Computed values

Q: What does GGA-PBE give for the (11-20) VAl surface (P-6m2) (4.1 Å film)?
A: The density of states within about 0.2 eV of the Fermi energy is 0.969 states/eV per atom.

Q: What does GGA-PBEsol give for the (001) surface of orthorhombic-I HfO2 (Pbca) (15.1 Å film)?
A: The ionization energy is 7.2 eV.

Q: What does r²SCAN give for a two-dimensional crystal of NbSSe (under +1% of biaxial strain in its plane) (remark: doubtful)?
A: The work function is 5.8 eV.

Q: What does LAK give for Ti3Se4 (P63/m)?
A: The density of states within about 0.4 eV of the Fermi energy is 0.594 states/eV per atom.

Task: estimate the PBE+D3(BJ) result for Sn2Ti2AsSe7 (P3m1) (middle pair).
Answer: unit-cell parameter a 7.345 angstrom, cell parameter along the c axis 11.74 angstrom and shortest As–As distance 5.002 angstrom

Q: What does SCAN give for the (110) surface of Cu (Fm-3m) (8.7 Å film)?
A: The computed bandgap energy is 0.0 eV.
Measurements on bulk Cu (Fm-3m) find a band gap of 0 eV (a metal, no gap).

Task: estimate the r²SCAN result for B on the C site in beta-K2CO3 (8.33% B).
Answer: unit-cell parameter a 5.600 angstrom, cell parameter along the b axis 10.06 angstrom, cell parameter along the c axis 6.753 angstrom, ⟨dNN⟩ (dopant site, 3-fold coordination) 1.358 angstrom and volumetric strain based on volume per atom 0.398 %

Q: What does PBEsol+U give for Ti4CN3 (Pmmm)?
A: The density of states within about 0.4 eV of the Fermi energy is 0.352 states/eV per atom.

Task: estimate the GGA-PBE result for anti-CdI2-type Ti2O.
Answer: density of states within about 0.2 eV of the Fermi energy 0.364 states/eV per atom and ⟨vF⟩ 3.772 10⁵ m/s

Task: estimate the GGA-PBEsol result for the (001) surface of PbSO3 (Pnma) (13.5 Å film).
Answer: computed minimum vertical band gap 3.558 eV

Q: What does PET-MAD-S 1.6 (machine-learned potential) give for In2CS (P3m1)?
A: The bulk modulus B0 is 71 GPa.

Task: estimate the PET-MAD-S 1.6 (machine-learned potential) result for PtIrSi2 (Pmn21).
Answer: bulk modulus B0 180 GPa

Q: What does GGA-PBEsol give for a neutral Y vacancy in AlB2-type YB2 (24-atom cell, Y-rich)?
A: The defect formation energy is 5.1 eV.

Task: estimate the HSE06@PBE result for the (010) Si3Ge2Sn surface (Imm2) (6.0 Å film, hydrogen-capped).
Answer: electron affinity 3.1 eV

Task: estimate the GGA-PBE result for a film with its surfaces parallel to the (001) planes of CuNi2Co2 (about 12 Å thick (on the ordered crystal's own axes), with Pt for the outermost Co).
Answer: computed bandgap energy 0.0 eV

Task: estimate the GGA-PBEsol result for the (10-10) GaCr2C MAX phase surface (4.9 Å film).
Answer: mean nearest-neighbour (NN) spacing 2.103 angstrom, slab thickness between the outermost nuclei 6.668 angstrom and separation of the closest pair of atoms 1.933 angstrom

Task: estimate the HSE06@PBE result for a neutral S vacancy in ordered GaSe0.75S0.25 (P3m1) (32-atom cell).
Answer: computed E_LUMO − E_HOMO 0.714 eV

Q: What does GGA-PBE give for Zr6CN5 (Cmmm) (remark: doubtful: it includes the strain energy of another functional's geometry)?
A: The E_form is -1.8 eV/atom.

Task: estimate the GGA-PBE result for the (010) AlGa2P2As surface (Imm2) (5.9 Å film).
Answer: electron affinity 5.1 eV

Task: estimate the GGA-PBEsol result for a film with its surfaces parallel to the (110) planes of IrRu (about 8 Å thick ({100} on the underlying cubic axes), with Ge for the outermost Ir).
Answer: mean nearest-neighbour (NN) spacing 2.654 angstrom, thickness excluding van der Waals radii 5.669 angstrom and distance from a substituent to the closest unsubstituted atom of the slab 2.684 angstrom

Task: estimate the HSE06@PBE result for the (010) gamma-TeO2 surface (5.1 Å film).
Answer: computed bandgap energy 4.5 eV
In the lab, bulk TeO2 (α, P41212) shows an optical gap of 3.75 eV.

Q: What does GGA-PBEsol give for ordered CuBr0.25Cl0.75 (P-43m)?
A: The bulk modulus B0 is 61 GPa.

Q: What does vdW-DF-cx give for the (11-20) ordered InP0.8Sb0.2 surface (R3m) (6.4 Å film)?
A: The ionization energy is 5.0 eV.

Q: What does GGA-PBEsol give for a neutral Zn antisite on the C site in smithsonite (ZnCO3) (R-3c) (40-atom cell)?
A: The total spin moment ms of the cell is 2 μ_B and the max. atomic spin moment ms is 0.341 μ_B.

Task: estimate the GGA-PBEsol result for ordered In0.5Ga0.5Te (R-3m) (remark: doubtful).
Answer: density of states within about 0.4 eV of the Fermi energy 0.374 states/eV per atom

Task: estimate the GGA-PBEsol result for a neutral Sb vacancy in half-Heusler PtYSb (24-atom cell, from the pure elements).
Answer: defect formation energy 3.7 eV

Q: What does GGA-PBEsol give for the (10-10) MoP surface (P63/mmc) (8.3 Å film)?
A: The mean nearest-neighbour (NN) spacing is 2.373 angstrom, the slab thickness between the outermost nuclei is 7.444 angstrom and the separation of the closest pair of atoms is 2.305 angstrom.

Task: estimate the GGA-PBEsol result for P on the O site (next to 3 Cd and 1 Sn) in inverse spinel SnCd2O4 (Imma) (1 in 16) (remark: doubtful).
Answer: total spin moment ms of the cell 0.222 μ_B and max. atomic spin moment ms 0.061 μ_B

Q: What does GGA-PBE give for the (11-20) GeS surface (R3m) (15.0 Å film)?
A: The ionization energy is 5.1 eV.
Experimentally, GeS (orthorhombic layered, Pnma) has an ionisation energy of 5.74 eV (XPS).

Q: What does GGA-PBEsol give for the (001) Al12Mn surface (Im-3) (7.4 Å film)?
A: The work function is 4.0 eV.

Q: What does HSE06@PBE give for the (0001) corundum-type In2O3 surface (4.9 Å film)?
A: The electron affinity is 4.1 eV.
In experiments on In2O3 (Ia-3), the electron affinity is 4.5 eV.

Q: What does GGA-PBEsol give for the (0001) TaGe2 surface (P6222) (9.0 Å film)?
A: The density of states within about 0.2 eV of the Fermi energy is 0.830 states/eV per atom.